α-cristobalite SiO<sub>2</sub>, -2% uniaxial strain along [001] by Tersoff (force field) (remark: without LO-TO splitting) -> highest zone-center phonon 1234 cm-1 [lab value: unstrained SiO2 (P41212): highest zone-centre phonon 1196 cm⁻¹ (powder, infrared spectroscopy)]
rutile-type ZrO<sub>2</sub> [P4<sub>2</sub>/mnm, no. 136] by DFT-PBE (remark: without LO-TO splitting) -> highest zone-center phonon 749 cm-1 [lab value: ZrO2 (monoclinic, P21/c): highest zone-centre phonon 757 cm⁻¹ (highest Raman-active mode, Raman spectroscopy)]
CaMgZn<sub>4</sub>As<sub>4</sub> [P2/m, no. 10], +0.75% shear strain between [100] and [010] by PET-MAD-S 1.6+D3(BJ) (machine-learned potential) (remark: without LO-TO splitting) -> highest zone-center phonon 234 cm-1
YSc<sub>2</sub>InN<sub>4</sub> [P2/m, no. 10], +0.5% uniaxial strain along [001] by DFT-PBE (remark: without LO-TO splitting) -> highest zone-center phonon 593 cm-1
HfGeO4 [Cmmm] by DFT-PBE (remark: without LO-TO splitting) -> highest zone-center phonon 774 cm-1
Al<sub>6</sub>N<sub>5</sub>As [P3m1, no. 156] by PET-MAD-S 1.6 (machine-learned potential) (remark: without LO-TO splitting) -> highest zone-center phonon 832 cm-1
La<sub>2</sub>YLuO<sub>6</sub> [P3m1, no. 156] by MACE-MPA-0 (machine-learned potential) (remark: without LO-TO splitting) -> highest zone-center phonon 569 cm-1
In<sub>2</sub>PSb [R3m, no. 160] by DFT-PBEsol (remark: without LO-TO splitting) -> highest zone-center phonon 304 cm-1
Al<sub>2</sub>CS [P3m1, no. 156] by MACE-MPA-0 (machine-learned potential) (remark: without LO-TO splitting) -> highest zone-center phonon 705 cm-1
NaCuH2S2 [C2] by DFT-PBEsol (remark: without LO-TO splitting) -> highest zone-center phonon 2379 cm-1
BN [Fmm2], +1% uniaxial strain along [010] by vdW-DF-cx (remark: without LO-TO splitting) -> highest zone-center phonon 1388 cm-1 [lab value: unstrained BN (hexagonal, AA' stacking, P63/mmc): highest zone-centre phonon 1366 cm⁻¹ (Raman spectroscopy)]
arsenolamprite (As), at 2 GPa by r2SCAN+rVV10 (remark: doubtful: it relaxed to a cell whose proportions differ from the given one's by over 8%; without LO-TO splitting) -> highest zone-center phonon 272 cm-1 [lab value: As (orthorhombic, black phosphorus type, Cmce) at ambient pressure: highest zone-centre phonon 258 cm⁻¹ (Raman spectroscopy)]
InN [F-43m, no. 216], -0.8% biaxial strain in the (001) plane by DFT-PBE (remark: without LO-TO splitting) -> highest zone-center phonon 443 cm-1 [lab value: InN (F-43m): highest zone-centre phonon 457 cm⁻¹ (film, Raman scattering)]
AgCrO<sub>2</sub> [R-3m, no. 166], on the lattice of NaCrO2 by DFT-r2SCAN (remark: without LO-TO splitting) -> highest zone-center phonon 607 cm-1
SmYAu<sub>2</sub>Bi<sub>4</sub> [P4mm, no. 99] by MACE-MPA-0 (machine-learned potential) (remark: without LO-TO splitting) -> highest zone-center phonon 115 cm-1
CsNbO<sub>3</sub> [R3m, no. 160] by DFT-PBE (remark: without LO-TO splitting) -> highest zone-center phonon 682 cm-1
ScGaO<sub>3</sub> [R32, no. 155], +1.2% biaxial strain in the (0001) plane by DFT-PBE (remark: without LO-TO splitting) -> highest zone-center phonon 611 cm-1
PbSe [Fm-3m, no. 225], on the lattice of PbS by DFT (LDA) (remark: without LO-TO splitting) -> highest zone-center phonon 107 cm-1 [lab value: unstrained PbSe (NaCl type, Fm-3m): zone-centre TO phonon 44 cm⁻¹ (77 K)]
MoRu<sub>2</sub>Al [Fm-3m, no. 225], at 6 GPa by PET-OMat-S (machine-learned potential) (remark: without LO-TO splitting) -> highest zone-center phonon 315 cm-1
WSeO<sub>6</sub> [P4mm, no. 99] by PET-OMAD-S (machine-learned potential) (remark: without LO-TO splitting) -> highest zone-center phonon 985 cm-1
ZrSiO<sub>4</sub> [F-43m, no. 216], on the lattice of TiSiO4 by DFT-PBEsol (remark: without LO-TO splitting) -> highest zone-center phonon 1256 cm-1 [lab value: unstrained ZrSiO4 (zircon, tetragonal, I41/amd): highest zone-centre phonon 1008 cm⁻¹ (Raman spectroscopy)]
GeSSe [P3m1] by PET-OMat-S+D3(BJ) (machine-learned potential) (remark: without LO-TO splitting) -> highest zone-center phonon 348 cm-1
BAs [P6<sub>3</sub>mc, no. 186], on the lattice of BP by revPBE+D3(BJ) (remark: without LO-TO splitting) -> highest zone-center phonon 891 cm-1 [lab value: unstrained BAs (zinc blende, F-43m): highest zone-centre phonon 698 cm⁻¹ (single crystal, 294 K, Raman spectroscopy)]
ZrBrCl [P4/nmm, no. 129], on the lattice of TiBrCl by PET-OMat-S (machine-learned potential) (remark: without LO-TO splitting) -> highest zone-center phonon 241 cm-1